C₁₂F₁₈InK₃O₁₂ (space group No. 147) by DFT-r2SCAN -> energy above hull (E_hull) 160 meV per atom, cohesive energy 4.86 eV per atom, volumetric mass density 2.32 g/cm³
Al₂CaO₇Sb₂ (space group No. 155) by DFT-r2SCAN -> basal-plane hole effective mass 4.5 m_e, hole effective mass along the c axis 1.2 m_e
AgPd₁₄Te (space group No. 38) by DFT-r2SCAN -> ΔEf -0.04 eV per atom
CoHfNiSi₂ (space group No. 119) by DFT-r2SCAN -> atomic volume 13.3 A^3/atom
Fe2VSe4 (space group C2/m) by r²SCAN+rVV10 -> atomic volume 19.1 A^3/atom
B₄HfTa₂Ti (space group No. 25) by DFT-r2SCAN -> Vzz at the Hf nucleus -7.46 ×10²¹ V/m², η of the EFG at Hf 0.37, modulus of the hafnium nuclear quadrupole coupling e²Qq/h 608 MHz, highest Hf NQR frequency 129 MHz, Vzz at the Ti nucleus -1.88 ×10²¹ V/m², η of the EFG at Ti 0.23
(VO)₂F₄·3H₂O (space group No. 15) by r²SCAN+U+rVV10 -> atomic volume 9.2 A^3/atom; vs experiment: volume = 9.77 Å³/atom (173 K, diffraction)
Bi2Te2S (space group P21/m) by r²SCAN shifted to the HSE06 gap with spin–orbit coupling -> calculated absorption onset energy minus bandgap 0.26 eV, photon energy hν at the 10 per micron onset of direct absorption 0.77 eV, coefficient of direct absorption for 589 nm light 58 per μm, ideal solar cell efficiency for a 0.5 μm thick absorber with direct absorption only 3.8 %
Sc2ZrFeCu2Al3 (space group Amm2) by DFT-r2SCAN -> Vzz at the Sc nucleus -2.50 ×10²¹ V/m², η of the EFG at Sc 0.16, modulus of the scandium nuclear quadrupole coupling e²Qq/h 13.3 MHz, highest Sc NQR frequency 2.85 MHz, Vzz at the Zr nucleus -2.13 ×10²¹ V/m², η of the EFG at Zr 0.84
AmO₉Ra₃Sc₂ (space group No. 164) by DFT-r2SCAN -> energy above hull (E_hull) 0.0 meV per atom, cohesive energy 5.81 eV per atom, volumetric mass density 8.35 g/cm³, formation energy per atom including spin-orbit coupling -3.175 eV per atom
Bi₂PZr₆ (space group No. 189) by DFT-r2SCAN -> wavelength at the reflectance minimum 440 nm, reflectance at the local minimum of the reflection spectrum 39 %
C₄₀H₃₄N₄ (space group No. 2) by r²SCAN+rVV10 -> electron band mass 1.70 m_e